tetragonal intermetallic FeCo<sub>3</sub>Ni<sub>3</sub> (I4mm, No. 107) by PBEsol => volume 10.5 Å³ per atom
orthorhombic strontium indium gallium oxide (SrInGaO<sub>4</sub>) (Imma, No. 74) by PBEsol => volume 13.8 Å³ per atom
hcp argon, P = 1 GPa by LDA => volume 26.8 Å³ per atom
PdNiSn (P-62m) by r2SCAN => volume 15.6 Å³ per atom
wurtzite cadmium sulfide, uniaxial [1-100] strain of -0.5% by PET-OMAD-S (machine-learned potential) => volume 24.7 Å³ per atom [expt.: unstrained CdS (P63mc): volume 25.12 Å³/atom (diffraction)]
Ag7Ge (Fm-3m), -0.5% biaxial strain in the (001) plane by PBEsol => volume 16.6 Å³ per atom
orthorhombic CoPS (cobalt phosphosulfide) (Pmn2<sub>1</sub>, No. 31) by PBEsol => volume 13.0 Å³ per atom
tetragonal Sr<sub>2</sub>FeAsO<sub>6</sub> (I4/m, No. 87), FM state by PBEsol => volume 11.4 Å³ per atom
rhombohedral intermetallic AgAu<sub>8</sub>In<sub>3</sub> (R3m, No. 160) by PET-OMat-S (machine-learned potential) => volume 20.6 Å³ per atom
TaMo2S4 (C2/m) by r2SCAN => volume 16.7 Å³ per atom
H6VO3F3 (R3m) by PET-OMat-S+D3(BJ) (machine-learned potential) => volume 9.5 Å³ per atom
monoclinic O (oxygen) (C2/m, No. 12), P = 1.5 GPa by r²SCAN+D3(BJ) => volume 10.6 Å³ per atom